{"formula": "K₂TaNbO₆", "sg": "P4mm", "case": "+1.5% uniaxial strain parallel to [100]", "xc": "HSE06@PBE", "calculated lowest direct bandgap [eV]": 4.191}
{"formula": "PtRu₂CoSi₄", "sg": "Pm", "xc": "DFT (PBE)", "D(E) averaged from about 0.2 eV below to about 0.2 eV above E_F [states/eV per atom]": 0.286, "DOS spin polarization near E_F [%]": -3.76, "highest spin magnetic moment among all atomic sites [μB]": 0.238}
{"formula": "soda niter (NaNO₃)", "xc": "DFT (PBE)", "average electron effective mass [m₀]": 2.46}
{"formula": "WTiN₂", "sg": "P3m1", "xc": "PET-OMat-S (machine-learned potential)", "cell volume per atom [A^3/atom]": 10}
{"formula": "Pt₂Al₃", "sg": "P-3m1", "xc": "EAM (force field)", "cell volume per atom [A^3/atom]": 16}
{"formula": "rutile HfO₂", "case": "+3.6% (001) biaxial strain", "expt.": "unstrained HfO2 (tetragonal, P42/nmc): density = 10010 kg/m³", "xc": "DFT (PBE)", "unit-cell parameter a [Å]": 5.034, "cell length c [Å]": 3.162, "ρ_calc [g cm⁻³]": 8.721, "average nearest-neighbor distance ⟨d_NN⟩ [Å]": 2.101, "d_min(Hf–first shell) [Å]": 2.101, "maximum first-shell bond length around hafnium [Å]": 2.176}
{"formula": "In", "sg": "Fm-3m", "expt.": "In (I4/mmm): volume = 26.14 Å³/atom (diffraction)", "xc": "DFT (PBEsol)", "cell volume per atom [A^3/atom]": 26}
{"formula": "TaHf₂WO₈", "sg": "Cmm2", "xc": "r2SCAN meta-GGA", "cell volume per atom [A^3/atom]": 12}
{"formula": "pyrite-type SnO2", "sg": "Pa-3", "case": "at 2 GPa", "expt.": "SnO2 (P42/mnm) at ambient pressure: electron mass = 0.3 m_e (density-of-states)", "xc": "PBEsol+D3", "average electron effective mass [m₀]": 0.10}
{"formula": "HfZrMoN₃", "sg": "P3m1", "case": "+1.2% (0001) biaxial strain", "xc": "DFT-LDA", "D(E) averaged from about 0.4 eV below to about 0.4 eV above E_F [states/eV per atom]": 0.422, "energy difference ΔE with respect to the unstrained lattice [meV per atom]": 5.009, "average in-plane stress (tensile positive) [GPa]": 6.391}
{"formula": "ZnBiAlS4", "sg": "I-4", "xc": "DFT-LDA", "ρ_calc [g cm⁻³]": 4.442, "average nearest-neighbor distance ⟨d_NN⟩ [Å]": 2.327, "unit-cell parameter a [Å]": 5.240, "cell length c [Å]": 11.70, "average nearest-neighbor distance at the 4-coordinate Bi site [Å]": 2.675}
{"formula": "BaCaYBiO₆", "sg": "F-43m", "xc": "DFT (PBEsol)", "remark": "doubtful: it includes the strain energy of another functional's geometry", "heat of formation [eV atom⁻¹]": -2.4}
{"formula": "Ga₂AlAs₃", "sg": "P3m1", "case": "+3% (0001) biaxial strain", "xc": "PBE0", "calculated band gap [eV]": 1.5}
{"formula": "BaSrZrHfO6", "sg": "Pmmm", "xc": "DFT (PBEsol)", "heat of formation [eV atom⁻¹]": -3.4}
{"formula": "ZrSn₂S₃Se₃", "case": "freestanding sheet", "xc": "DFT-LDA", "remark": "doubtful", "IP [eV]": 6.4}
{"formula": "Ge6SeTe5", "sg": "Cm", "xc": "PET-OMat-S (machine-learned potential)", "B_0 [GPa]": 29}
{"formula": "In4Te2SeS", "sg": "P3m1", "xc": "PET-OMat-S+D3(BJ) (machine-learned potential)", "heat of formation [eV atom⁻¹]": -0.4}
{"formula": "PtNiGe₂", "sg": "Pmc2₁", "case": "+2.4% uniaxial strain parallel to [010]", "xc": "DFT (PBEsol)", "D(E) averaged from about 0.2 eV below to about 0.2 eV above E_F [states/eV per atom]": 0.302, "energy difference ΔE with respect to the unstrained lattice [meV per atom]": 3.593, "uniaxial normal stress (compression negative) [GPa]": 3.276}
{"formula": "L12 LaPb₃", "case": "-1% (001) biaxial strain", "expt.": "unstrained LaPb3 (Pm-3m): volume = 30.16 Å³/atom (diffraction)", "xc": "r²SCAN+SOC", "cell volume per atom [A^3/atom]": 30}
{"formula": "AlBP2", "sg": "P-6m2", "xc": "HSE06@PBE", "calculated band gap [eV]": 1.3}
{"formula": "MgZn₄S₄Se", "sg": "R3m", "case": "+0.75% uniaxial strain parallel to [1-100]", "xc": "DFT-LDA", "reciprocal of the direction-averaged inverse hole effective mass [m₀]": 0.395, "energy difference ΔE with respect to the unstrained lattice [meV per atom]": 0.260, "uniaxial normal stress (compression negative) [GPa]": 0.649}
{"formula": "InGaPAs", "sg": "P-4m2", "xc": "DFT (PBEsol)", "remark": "without LO-TO splitting", "top zone-centre optical mode [cm⁻¹]": 339}
{"formula": "SiGe3", "sg": "P-4m2", "xc": "HSE06 hybrid DFT", "calculated band gap [eV]": 0.9}
{"formula": "Li₁₂WMoN₈", "sg": "P-4m2", "xc": "PET-OMat-S (machine-learned potential)", "heat of formation [eV atom⁻¹]": -0.8}